Calculated properties

At the vdW-DF3-opt2 level, KBOC [#160] shows an average volume per atom of 13 Å3/atom. Measurements on it find a volume of 12.91 Å³/atom (293 K, diffraction).

According to optB88-vdW, Cs2HfF6 [P-3m1] has an average volume per atom of 19 Å3/atom. In the lab, Cs2HfF6 (P-3m1) shows a volume of 19.65 Å³/atom (diffraction).

At the LDA level, cerium monosilicide [#62] shows a total magnetic moment per atom of 0.1 μ_B/atom. Experiment gives it a saturation moment per atom of 0.875 μB (orthorhombic FeB-type, single crystal).

At the B3LYP level, ZnNd2BaO5 [#140] shows an a of 6.847 angstrom and a unit-cell edge length c of 11.690 angstrom. When ZnNd2BaO5 (I4/mcm) is measured, a = 6.747, c = 11.537 Å.

According to optB88-vdW, delafossite LaCuO2 [R-3m] (remark: without LO-TO splitting) has a highest Γ-point phonon frequency of 628 cm⁻¹. Experimentally, it has a highest zone-centre phonon of 652 cm⁻¹ (3-layer polytype, powder, Raman).

At the OFR2 level, Ni2ZrAl [Fm-3m] shows a spin moment at the Ni site of 0.00 Bohr magnetons.

According to RPBE, spinel cadmium indium oxide has an average volume per atom of 15 Å3/atom. Experiment gives CdIn2O4 (Fd-3m) a volume of 13.75 Å³/atom (diffraction).

At the PBE level, InCdCsTe3 [#15] shows a computed VBM–CBM gap of 1.2 eV. In experiments on it, the band gap is 1.78 eV (direct).

According to PBE, rhombohedral tetraboron carbide (remark: of the electrons alone, at long wavelengths) has an index of refraction of 2.88 and a birefringence δ of 0.297. Experiment gives B4C (R-3m) a refractive index of 3.19 (at 18500 nm).

According to PBE, YTe3 [Cmcm] has an average volume per atom of 32 Å3/atom.

At the RPA level, NaCrSi2O6 [C2/c] (on the r2SCAN+U structure) shows a bulk elastic modulus of 135 GPa. As measured, it has a bulk modulus of 134 GPa (with a fitted pressure derivative of 2.0, by high-pressure x-ray diffraction, on a single crystal).

According to r2SCAN+D4, delafossite copper(I) chromite (remark: in its own antiferromagnetic order) has a total magnetic moment per atom of 0.0 μ_B/atom.

According to PBE+U, tetragonal barium tungsten oxide has an elastic constant C33 of 76.7 GPa, an elastic constant C44 of 24.9 GPa and an elastic constant C66 of 30.2 GPa.

According to PBE+D3, Co3Lu [#166] has an a of 4.872 angstrom and a unit-cell edge length c of 23.833 angstrom. In experiments on it, a = 4.955, c = 24.101 Å (PuNi3 type, X-ray diffraction).

At the PBEsol level, Nb3CuO8 [#14] shows an average volume per atom of 11 Å3/atom. In the lab, it shows a volume of 11.67 Å³/atom (diffraction).

At the r2SCANh level, In3Gd [#221] shows a spin moment at the Gd site of 7.22 Bohr magnetons.